Calculated properties

trigonal O14Rb3V5 in P31m, no. 157 | r2SCAN+U | V/N 15.9 Å³/atom [measured: volume 15.78 Å³/atom (293 K, diffraction)]
orthorhombic AsCa2NSr in Pnma, no. 62 | r2SCAN | V/N 23.0 Å³/atom
monoclinic S2TeTl in C2, no. 5 | PBE | V/N 28.5 Å³/atom
hexagonal CaRu2 in P63/mmc, no. 194 | PBEsol | V/N 17.1 Å³/atom
monoclinic S3Ti in P21/m, no. 11 | PBE | V/N 20.8 Å³/atom [measured: volume 18.12 Å³/atom (293 K, diffraction)]
rhombohedral MgN2Zr in R-3m, no. 166 | r2SCAN | V/N 11.5 Å³/atom
tetragonal Ag2S4W in I-42m, no. 121 | r2SCAN+rVV10 | V/N 23.9 Å³/atom
β-O3Te | r2SCAN+rVV10 | V/N 11.3 Å³/atom [measured: volume 11.35 Å³/atom (diffraction)]
rhombohedral H9I3N4 in R3m, no. 160 | r2SCAN+D4 | V/N 15.9 Å³/atom
hexagonal C2NbY in P63/mmc, no. 194, no spin | r2SCAN | V/N 13.5 Å³/atom
trigonal BiMn2Sb in P-3m1, no. 164 | r2SCAN+rVV10 | V/N 22.4 Å³/atom
tetragonal ILiSnTe in P4/mmm, no. 123 | r2SCAN+rVV10 | V/N 30.0 Å³/atom